DFT results

According to r2SCAN, ordered Sn0.4Si0.1Ge0.5 [#160] (under an applied pressure of 2 GPa) has a calculated band gap of 0.00 eV.
According to TM, AgCd2AlTe4 [I-42m] (-1.5% biaxial strain in the (001) plane) has an E(ε) − E(0) of 1.815 meV per atom and an average in-plane stress (σxx + σyy)/2 (tensile > 0) of -0.571 GPa.
According to BEEF-vdW, ordered In0.8Ga0.2P0.2As0.8 [#44] (-2.4% strain applied along the [010] axis) (remark: without LO-TO splitting) has a highest Γ-point phonon frequency of 303 cm-1.
According to optB88-vdW, Cs3TlF4 [#160] has a bulk modulus B of 31 GPa.
At the r2SCAN level, MoRu2Co [#123] shows a basal-plane ρλ of 6.609 10⁻¹⁶ Ω m² and a ρλ along the c-axis of 8.111 10⁻¹⁶ Ω m².
According to PBEsol, ZrRhNiCu [#47] (+4.5% uniaxial deformation along [001], cell otherwise fixed) has a lowest Γ-point phonon frequency excluding acoustic modes (imaginary reported as negative) of 137.5 cm-1.
At the PBEsol level, Ni2CuSn [P63/mmc] (remark: without LO-TO splitting) shows a highest Γ-point phonon frequency of 261 cm-1.
At the SevenNet-0 (machine-learned potential) level, Pd3CuAg2O6 [#10] shows a lowest Γ-point phonon frequency excluding acoustic modes (imaginary reported as negative) of 61.49 cm-1.
At the HISS level, CuSeO3 [#11] shows a largest atomic spin magnetic moment of 0.793 μB. In experiments on CuSeO3 (monoclinic, P21/c), the ordered moment is 0.46 μB (for Cu, 1.5 K, neutron diffraction).
At the MACE-MPA-0 (machine-learned potential) level, Y6BiO12 [#148] (-0.8% strain applied along the [0001] axis) shows a lowest Γ-point phonon frequency excluding acoustic modes (imaginary reported as negative) of 107.8 cm-1.
According to PBEsol, PtS [#131] (+2% strain applied along the [100] axis) has a volume of 18.5 Å^3/atom. Measurements on unstrained PtS (P42/mmc) find a volume of 18.36 Å³/atom (diffraction).
At the r2SCAN+D3(BJ) level, LuSb2O4Cl [#123] (+2.4% biaxial strain parallel to (100)) shows an ε(0) of 44.0.
According to r2SCAN, RbLi2CuS2 [I4/mmm] has a hole effective mass (harmonic mean over directions) of 1.149 m_0.
At the mBEEF level, BeInAlSe3S [#1] (remark: doubtful) shows a hole effective mass (harmonic mean over directions) of 0.641 m_0.
At the PBEsol level, AlB4N4P [#160] ([11-20], [1-100] shear strain component = +3.6%) shows a near-Fermi-level density of states (DOS, window half-width ≈ 0.2 eV) of 0.049 states/eV per atom, an E(ε) − E(0) of 5.225 meV per atom and a τ of 6.129 GPa.
At the GAM level, NiAs-type IrSn [P63/mmc] (remark: without LO-TO splitting) shows a highest Γ-point phonon frequency of 157 cm-1.